evGW@r2SCAN gives Pb2ZrSnO6 in Pmm2 a computed minimum direct band gap of 4.046 eV.
DFT-LDA predicts that ordered Sc0.2Al0.8N in Immm (-3.6% isotropic strain within the (001) plane) has a computed minimum direct band gap of 1.321 eV. When Sc0.2Al0.8N (alloy, P63mc) is measured, the band gap is 5.0 eV (film, absorption edge from spectroscopic ellipsometry).
GW (G0W0 from r2SCAN) gives ordered Hg0.25Zn0.75S in P3m1 a computed minimum direct band gap of 1.916 eV.
evGW0@r2SCAN predicts that C6H16O14 in P-1 has a computed minimum direct band gap of 8.555 eV.
HSE gives Hg4PbCdSe2Te4 in C2 a computed minimum direct band gap of 1.935 eV and a hole effective mass (harmonic mean over directions) of 1.358 m_e.
vdW-DF3-opt2 gives AgNa2AsS4 in I-4 a computed minimum direct band gap of 1.334 eV.
HSE predicts that Ca2BiNbO6 in C2/m has a computed minimum direct band gap of 3.134 eV and a hole effective mass (harmonic mean over directions) of 0.516 m_e.
r2SCANh predicts that MgBi4O8 in P-1 has a computed minimum direct band gap of 2.007 eV and a median photon energy of the optical transitions of 6.497 eV.
HSE06+D3 gives C8O4Te2 in Pnnm (+3% isotropic strain within the (001) plane) a computed minimum direct band gap of 1.744 eV.
HSE06+D3(BJ) predicts that C15H7Cl2N4O2 in P21/c (at 0.5 GPa) (remark: doubtful: the cell isn't fully relaxed) has a computed minimum direct band gap of 0.789 eV and a hole effective mass (harmonic mean over directions) of 1.652 m_e.
HSE gives Sn2PtZrS8 in C2/m a computed minimum direct band gap of 1.637 eV.
TASK gives Ga4SiC4 in P63mc (+1.5% (0001) biaxial strain, out-of-plane dimension fixed) a computed minimum direct band gap of 2.292 eV.